With r2SCAN, we obtain for Al₂BaTe₄ [P4/nbm] an average volume per atom of 36.0 A^3/atom. When Al2BaTe4 (P4/nbm) is measured, the volume is 34.77 Å³/atom (diffraction). Calculations on ordered ZnSe₀.₂₅Te₀.₇₅ [Amm2] with PBEsol yield an average volume per atom of 26.5 A^3/atom. With r2SCAN+rVV10, we obtain for ordered Sr₀.₅Ca₀.₅Sb₂ [P-1] an average volume per atom of 30.4 A^3/atom. With HSE06, we obtain for rock-salt SnSe [Fm-3m] (remark: doubtful: the cell's symmetry or starting geometry may have kept it from a lower structure) an average volume per atom of 27.0 A^3/atom. In the lab, SnSe (Fm-3m) shows a volume of 27.27 Å³/atom (diffraction). Calculations on Pd₄Se [P-42₁c] (+1.2% uniaxial strain along [001]) with OFR2 yield an average volume per atom of 15.6 A^3/atom. With PBEsol, we obtain for RbSbZn [P-6m2] an average volume per atom of 32.9 A^3/atom. With r2SCAN, we obtain for MgYSiGe2 [P3m1] an average volume per atom of 21.4 A^3/atom. With AM05, we obtain for PdPt₃Si₂ [C222] an average volume per atom of 15.1 A^3/atom.